Crystal  Space group  Case  Method  Remark  Result  experiment
GeSi₇C₈  P3m1  under uniaxial strain of -2.25% in the [0001] direction  r²SCAN  -  average electron effective mass 0.34 m_0  -
Ca₃Cu₃SbPAs  P6̄  -  MACE-MPA-0 (machine-learned potential)  -  softest optical mode frequency at q = 0 (negative if unstable) -34.01 cm-1  -
Pb₂TiReO₆  Fm3̄m  -  MACE-MPA-0 (machine-learned potential)  -  cell volume per atom 13.0 A^3/atom  -
Fe₂BiCl  -  two-dimensional structure  vdW-DF-cx  -  mean density of states in a window of roughly ±0.2 eV centred on E_F 0.470 states/eV per atom; spin polarisation of the electronic states near the Fermi level 18.80 %; highest spin magnetic moment among all atomic sites 2.487 μB  -
Hg₂SSe  P3m1  -3.6% biaxial strain parallel to (0001)  Stillinger-Weber (force field)  -  cell volume per atom 25.5 A^3/atom  -
NiO₈Cl₂  -  two-dimensional structure, strained +1% along both in-plane axes  HSE06  -  net magnetic moment μ 0.18 μ_B/atom  -
hexagonal CdTe  -  -  LDA  -  cell volume per atom 33.6 A^3/atom  CdTe (F-43m): volume 34.01 Å³/atom (diffraction)
Li₂ZnSnSe₄  I4̄  -  PBEsol  -  average electron effective mass 0.23 m_0  -
LuS  P63mc  -  PBEsol  -  cell volume per atom 25.1 A^3/atom  LuS (Fm-3m): volume 18.85 Å³/atom (diffraction)
TaNi3  Pmmn  -2.4% uniaxial strain along [010]  PBE  -  calculated E_g 0.00 eV  -
AuZr₂  I4/mmm  -  revTPSS  -  cell volume per atom 20.7 A^3/atom  volume 20.52 Å³/atom (diffraction)
paraelectric SrBi₂Ta₂O₉  I4/mmm  under an applied pressure of 4 GPa  SevenNet-0 (machine-learned potential)  -  cell volume per atom 13.4 A^3/atom  SrBi2Ta2O9 (I4/mmm) at ambient pressure: volume 13.85 Å³/atom (diffraction)
RuCo₂NiSi₈  P2/m  -3.6% biaxial strain parallel to (100)  GFN1-xTB (tight binding)  -  strain energy per atom 4.170 meV per atom; average in-plane normal stress (+ tensile, − compressive) 1.785 GPa  -
Pt₁₀Zn₃Sn₃  Amm2  +2.4% biaxial strain parallel to (100)  SevenNet-0 (machine-learned potential)  -  strain energy per atom 4.918 meV per atom; average in-plane normal stress (+ tensile, − compressive) 1.930 GPa  -
CdZn₃S₂Te₂  P4̄m2  -  PBE+D3  -  cell volume per atom 25.0 A^3/atom  -
Sn₈S₂Se₃Te₃  Pmm2  -2% biaxial strain parallel to (010)  SevenNet-0 (machine-learned potential)  -  cell volume per atom 29.3 A^3/atom  -
Si₄GeC₃  P4̄3m  -  PBE  doubtful  mean density of states in a window of roughly ±0.2 eV centred on E_F 0.114 states/eV per atom  -
CrFeCl₃Br₃  R3  -  MACE-MPA-0 (machine-learned potential)  doubtful: it includes the strain energy of another functional's geometry  formation energy from the elements -0.88 eV/atom  -
Sr₂LuVO₆  Fm3̄m  -  PBE+U  -  length of lattice vector a 8.106 angstrom  -
Mg₂AsCl  R3m  -1.5% biaxial strain parallel to (0001)  PBE+D3  -  cell volume per atom 25.8 A^3/atom  -
WAg  Cmmm  -  r²SCAN  -  cell volume per atom 16.6 A^3/atom  -
TaNbN₂  P4/mmm  -  PBEsol  -  cell volume per atom 10.5 A^3/atom  -
BaPbTi₂O₆  Pmm2  -  PBEsol0  -  calculated E_g 3.94 eV  -
Ti₅Nb  Pmmm  -  PBE  -  length of lattice vector a 2.948 angstrom; unit-cell parameter b 3.960 angstrom; lattice parameter c 8.955 angstrom; theoretical density 5.277 g/cm³; mean distance to the closest neighbouring atom 2.877 angstrom; shortest bond length from Ti to its first coordination sphere 2.860 angstrom  -
In₃Ga₂N₅  R3̄m  using the Sc₃Ga₂N₅ cell parameters  PBE  -  hole effective mass (harmonic mean over directions) 0.635 m_0  -
RuNiSi₄  R3̄m  under an applied pressure of 8 GPa  SCAN  -  calculated E_g 0.00 eV  -
SrCaRu2O6  Imm2  -  PBE  -  mean density of states in a window of roughly ±0.2 eV centred on E_F 0.625 states/eV per atom; spin polarisation of the electronic states near the Fermi level -9.77 %; highest spin magnetic moment among all atomic sites 1.018 μB  -
LuTaO4  P21  -  MACE-MPA-0 (machine-learned potential)  -  softest optical mode frequency at q = 0 (negative if unstable) 98.72 cm-1  -
AlB₃N₄  Imm2  under an applied pressure of 2 GPa  GFN1-xTB (tight binding)  doubtful: it relaxed to a cell whose proportions differ from the given one's by over 8%  average electron effective mass 1.29 m_0  -
hexagonal La₂O₃  P3̄m1  +1.5% biaxial strain parallel to (0001)  PBE+D3(BJ)  -  cell volume per atom 16.7 A^3/atom  unstrained La2O3 (Ia-3): volume 18.62 Å³/atom (diffraction)
YGaN₂  Cm  -  PBEsol  -  theoretical density 5.459 g/cm³; mean distance to the closest neighbouring atom 2.034 angstrom; length of lattice vector a 12.20 angstrom; unit-cell parameter b 3.490 angstrom; lattice parameter c 8.069 angstrom; interaxial angle β in the conventional cell 97.40 degrees  -
MoSeTe  -  sheet, +1.2% biaxial strain in its plane  PBE  -  strain energy per atom 3.143 meV per atom; average in-plane stress σ_2D (+ tensile, − compressive) 1.333 N/m  -